DFT results

r2SCAN+rVV10 predicts that monoclinic MgSb4Se7 (space group C2/m, #12) has an average volume per atom of 26.9 A^3/atom.
DFT-r2SCAN predicts that OsSn (space group P213) has an average volume per atom of 17.4 A^3/atom.
DFT-r2SCAN gives Cs2NiCl5 (space group P4/mmm) an average volume per atom of 32.5 A^3/atom.
DFT-r2SCAN gives β-sodium aluminate an average volume per atom of 12.2 A^3/atom.
DFT-r2SCAN gives HfTiN2 (space group R-3m) an average volume per atom of 10.6 A^3/atom.
DFT-r2SCAN predicts that tetragonal ScVSi (space group P4/nmm, #129) has an average volume per atom of 16.6 A^3/atom.
r2SCAN0 predicts that triclinic MgGaF5 (space group P-1, #2) has an average volume per atom of 11.8 A^3/atom.
DFT-r2SCAN predicts that ZrCuSiAs-type LaZnAsO has an average volume per atom of 19.0 A^3/atom.
DFT-r2SCAN gives monoclinic La2Cu7Ga3 (space group P2/m, #10) an average volume per atom of 16.4 A^3/atom.
DFT-r2SCAN predicts that monoclinic Ra3Al3N5 (space group C2/c, #15) has an average volume per atom of 17.9 A^3/atom.
DFT-r2SCAN predicts that tetragonal BaAg8Al4 (space group I4/mmm, #139) has an average volume per atom of 18.8 A^3/atom.
DFT-r2SCAN gives AgGaSnSe4 (space group I-4) an average volume per atom of 27.5 A^3/atom.
DFT-r2SCAN gives tetragonal Zr5CrSb2 (space group I4/mcm, #140) an average volume per atom of 21.7 A^3/atom.
DFT-HSE06 predicts that monoclinic Zr3TiGe4O12 (space group Pm, #6) has an average volume per atom of 13.8 A^3/atom.
DFT-r2SCAN predicts that orthorhombic Zr3NiC (space group Cmcm, #63) has an average volume per atom of 16.8 A^3/atom.
DFT-r2SCAN gives monoclinic Tm2Ta3Ge4 (space group P2_1/c, #14) an average volume per atom of 18.2 A^3/atom.
DFT-HSE06 predicts that MgSn(BO3)2 (space group R-3) has an average volume per atom of 9.6 A^3/atom. As measured, MgSn(BO3)2 (R-3) has a volume of 9.55 Å³/atom (diffraction).
DFT-r2SCAN predicts that natisite-type Na2TiGeO5 has an average volume per atom of 12.6 A^3/atom. Measurements on it find a volume of 12.71 Å³/atom (diffraction).
rev-vdW-DF2 gives alpha-germanium telluride (space group R3m, #160) an average volume per atom of 27.6 A^3/atom. When GeTe (Fm-3m) is measured, the volume is 26.81 Å³/atom (diffraction).
DFT-HSE06 gives K2NiP2 (space group Cmcm) an average volume per atom of 24.8 A^3/atom. In the lab, it shows a volume of 24.76 Å³/atom (diffraction).
DFT-r2SCAN predicts that Sr2NiSi3 (space group P-62m) has an average volume per atom of 22.0 A^3/atom.
DFT-r2SCAN predicts that triclinic Gd3CuO6 (space group P-1, #2) has an average volume per atom of 13.4 A^3/atom.
r2SCANh gives monoclinic BaCuSiTe3 (space group Pc, #7) an average volume per atom of 32.1 A^3/atom.
DFT-r2SCAN predicts that hexagonal Au2InGa2 (space group P6_3/mmc, #194) has an average volume per atom of 20.2 A^3/atom.
DFT-r2SCAN predicts that K3MnO3 (space group P21/c) has an average volume per atom of 17.9 A^3/atom. In experiments on K3MnO3 (P21/c), the volume is 18.13 Å³/atom (diffraction).
DFT-r2SCAN gives tetragonal ErCoC (space group P4_2/mmc, #131) an average volume per atom of 14.8 A^3/atom.
HSE06+D3 gives orthorhombic HgCrO4 (mercuric chromate) (space group Cmcm, #63) an average volume per atom of 14.6 A^3/atom.
HSE06+D3 predicts that B1 cadmium sulphide has an average volume per atom of 19.4 A^3/atom. In the lab, CdS (F-43m) shows a volume of 24.81 Å³/atom (diffraction).
DFT-HSE06 predicts that orthorhombic Cs2TiO3 (cesium metatitanate) (space group Cmcm, #63) has an average volume per atom of 19.9 A^3/atom.
r2SCAN+rVV10 gives tetragonal CdIn4Sb4S (space group I-4, #82) an average volume per atom of 32.7 A^3/atom.
DFT-HSE06 predicts that Li2SnSe3 (space group Cc) has an average volume per atom of 25.8 A^3/atom. Measurements on it find a volume of 25.08 Å³/atom (173 K, diffraction).
r2SCAN+rVV10 predicts that rhombohedral Ba2Mg(BO3)2 (space group R-3m, #166) has an average volume per atom of 12.3 A^3/atom. Experiment gives Ba2Mg(BO3)2 (R-3m) a volume of 12.38 Å³/atom (diffraction).